PBEsol predicts that EuAgTeF (P4/nmm, #129) has a density ρ of 7.990 g/cc, a mean nearest-neighbour distance of 2.683 Å, a unit-cell parameter a of 4.224 Å, a c-axis length of 9.468 Å and a ⟨d⟩ from the Te site to its 4 NNs of 2.859 Å.

PBEsol predicts that Sr$_2$YAlAg$_2$Se$_6$ (Cm, #8) has a ⟨d⟩ from the Al site to its 6 NNs of 2.629 Å.

r2SCAN+rVV10 gives Ti2PdFeZn2In2 (P-4m2) (remark: doubtful) a mean density of states in a window of roughly ±0.2 eV centred on E$_F$ of 0.334 states/eV per atom, a DOS spin polarization near E$_F$ of -25.85 % and a largest atomic spin magnetic moment of 2.497 Bohr magnetons.

r2SCAN predicts that RbMg4P3 (P4/mmm) has a mean atomic volume of 24.3 A^3/atom.

HISS predicts that Ta2TiWC2 (P3m1) has a calculated electronic band gap of 0.00 eV.

HSE06 gives MoP (P63/mmc) a mean density of states in a window of roughly ±0.2 eV centred on E$_F$ of 0.317 states/eV per atom.

r2SCAN gives magnesium cyanamide (R-3m, #166) (uniaxial strain ε = -2% along [11-20]) a mean atomic volume of 10.7 A^3/atom.

Stillinger-Weber (force field) gives Cd3HgS4 (P-43m) a mean atomic volume of 24.9 A^3/atom.

r2SCAN predicts that CdZn$_2$Se$_2$Te (P3m1, #156) has a directionally averaged lattice thermal conductivity κ$_L$ at 300 K of 4.342 W m-1 K-1, a phonon thermal conductivity κ$_{ph}$ in the plane normal to c at 300 K of 4.633 W m-1 K-1, a lattice thermal conductivity κ$_L$ along c at 300 K of 3.759 W m-1 K-1 and an orientation-averaged phonon thermal conductivity at 300 K for isotopically pure material of 4.449 W m-1 K-1.

r2SCAN gives double perovskite Ba$_2$FeWO$_6$ (Fm-3m, #225) a mean atomic volume of 13.3 A^3/atom. When it is measured, the volume is 13.46 Å³/atom (diffraction).

SevenNet-0 (machine-learned potential) predicts that LaNiO2 (P4/mmm) (-2% biaxial strain in the (100) plane) has a frequency of the lowest Γ-point optical mode (negative values denote imaginary frequencies) of -113.5 cm^-1.

r2SCAN+SOC predicts that Ca$_2$SnSiAs$_4$ (I-4, #82) (remark: doubtful: it includes the strain energy of another functional's geometry) has a formation energy per atom of -0.65 eV per atom.